Calculated properties

AuAg [P63/mmc] / LDA / formation energy 0.0 eV per atom; vs lab value: Ag0.5Au0.5 (alloy, Fm-3m): formation enthalpy = -0.95 kcal/mol (solid solution)
niobium diselenide [P63/mmc], freestanding sheet, 5-layer slab / PBE+D3(BJ) / mean nearest-neighbour distance 2.596 angstrom / distance between the outermost atomic planes 28.71 angstrom / mean interlayer d-spacing 6.332 angstrom
FeB-type hafnium monosilicide (100), film 10.3 angstroms in thickness / PBEsol (remark: doubtful: it includes the strain energy of another functional's geometry) / surface energy σ 2.7 J/m2
SnBa2 [Pnma] / LDA (remark: doubtful: it includes the strain energy of another functional's geometry) / formation energy -0.6 eV per atom
ZnMgSSe (11-20) [R3m], film 4.0 angstroms in thickness / HSE06@PBE / EA 3.0 eV
Co4HfZrSi4 [C2/m], (010) surface, 3.7 Å film / PBEsol / mean nearest-neighbour distance 2.310 angstrom / separation of the film's two opposite outermost atomic planes 2.488 angstrom / separation of the closest pair of atoms 2.214 angstrom
Ti2ZrN3 (100) [C2/m], film 19.6 angstroms in thickness / PBEsol / workfunction 2.6 eV
Ag2SbPS6 [Cm] / r2SCAN / formation energy -0.2 eV per atom
Rh3Ru7 [P-6m2] / PET-OMAD-S (machine-learned potential) / formation energy 0.0 eV per atom
wurtzite zinc sulfide / PBE (remark: doubtful: it includes the strain energy of another functional's geometry) / formation energy -0.8 eV per atom; vs lab value: ZnS (phase not stated): formation enthalpy = -48.5 kcal/mol (298 K)
marcasite-type iron diselenide, Mn replacing Fe (Mn_Fe), on 1 of 8 sublattice sites / PBEsol / substitution energy 0.2 eV
wurtzite gallium nitride (10-10) [P63mc], film 11.2 angstroms in thickness / PBE / IP 5.7 eV; vs lab value: GaN (P63mc): ionisation energy = 7.5 eV (p-type; sum of electron affinity and band gap)
YB12 [Fm-3m], (001) surface, 3.7 Å film / PBE / mean nearest-neighbour distance 1.741 angstrom / separation of the film's two opposite outermost atomic planes 2.455 angstrom / separation of the closest pair of atoms 1.649 angstrom
IrCo2Ni [Pmmm], (110) surface, 8.4 Å film / PW91 (remark: not the ground state) / mean density of states in a window of roughly ±0.2 eV centred on EF 1.525 states/eV per atom / degree of spin polarisation around EF -46.01 % / maximum local spin moment 1.809 Bohr magnetons
TiTa2NbC4 [R3m], (11-20) surface, 7.9 Å film / PET-OMAD-S (machine-learned potential) / surface energy σ 3.6 J/m2
PtHfS2Te2 [Pm], freestanding sheet, layer count 1 / PBE+D3(BJ) / cleavage energy 0.5 J/m2
HfZrCN [P4/mmm], neutral N vacancy (V_N), 32-atom supercell / PBE / mean density of states in a window of roughly ±0.4 eV centred on EF 0.226 states/eV per atom
Ag2Na3Cl5 (11-20) [R-3m], film 8.1 angstroms in thickness / PBE / IP 5.7 eV
Al5GaAsP5 [Pmm2] / GFN1-xTB (tight binding) / G_VRH 35.83 GPa / Hill-averaged Young's modulus 91.83 GPa / highest zone-center phonon frequency of the computed cell 414.3 cm⁻¹ / mixing energy relative to GaAl5As6 and GaAl5P6 in the Pmm2 structure -15.56 meV per atom / ν_VRH 0.281 / empirical Vickers hardness estimate 5.410 GPa
Ga2AlMn6MgAs3 [P-6m2] / PET-OMat-S (machine-learned potential) / stiffness matrix element C44 51.37 GPa / highest zone-center phonon frequency of the computed cell 389.2 cm⁻¹ / mixing energy relative to MgMn6Ga3As3 and MgMn6Al3As3 in the P-6m2 structure 2.906 meV per atom / ν_VRH 0.247 / longitudinal sound speed in the polycrystalline material 5.615 km s⁻¹ / polycrystalline transverse sound velocity 3.254 km s⁻¹
SnGeO4 [P2/c] / B3LYP / calculated largest gap near EF 3.802 eV / calculated ε(lowest unoccupied) − ε(highest occupied) 3.802 eV
ZrCeO2S2 [R3m] / LDA / cell volume per atom 18 Å3/atom
SnSiO4 [Pmn21] / PBEsol+D3(BJ) / me* 0.29 m_e
tin, (110)-oriented slab, thickness ~10 Å, In replacing the outermost Sn atoms / MS2 (remark: doubtful) / mean density of states in a window of roughly ±0.2 eV centred on EF 0.426 states/eV per atom
InScN2 (100) [C2/m], film 6.9 angstroms in thickness / PBEsol / calculated energy gap 1.3 eV
paraelectric antimony sulfoiodide, Se replacing I (Se_I), on 1 of 8 sublattice sites / rev-vdW-DF2 / total spin moment ms of the cell 0.993 Bohr magnetons / maximum local spin moment 0.298 Bohr magnetons
Al3GaO6 [Cm], neutral Al vacancy (V_Al) (site 2 of 3), 30-atom supercell / r2SCAN / calculated largest gap near EF 3.845 eV / calculated ε(lowest unoccupied) − ε(highest occupied) 0.000 eV; vs lab value: Al3GaO6 (alloy, R-3c): band gap = 7.88 eV (film, XPS energy-loss onset)
PtTiSi2 (100) [Pmn21], film 8.0 angstroms in thickness / PBEsol / mean density of states in a window of roughly ±0.2 eV centred on EF 0.495 states/eV per atom
Ba3AlNbO7 [I4mm], neutral Ba interstitial, 24-atom cell, from the pure elements / PBEsol (remark: doubtful) / defect formation energy 5.3 eV
InSbTe3, sheet / PBEsol / length of lattice vector a 4.228 angstrom / mean nearest-neighbour distance 2.952 angstrom / distance between the outermost atomic planes 7.060 angstrom / mean In–neighbor distance (6 nearest neighbors) 2.986 angstrom
β-PbLi (110), film 22.7 angstroms in thickness / r2SCAN / workfunction 3.6 eV
brucite H2MgO2 [P-3m1] / PBE+D3(BJ) / bulk modulus B0 56 GPa; vs lab value: bulk modulus = 36.7 GPa (brucite (CdI2-type, trigonal), single crystal, 300 K, Brillouin spectroscopy)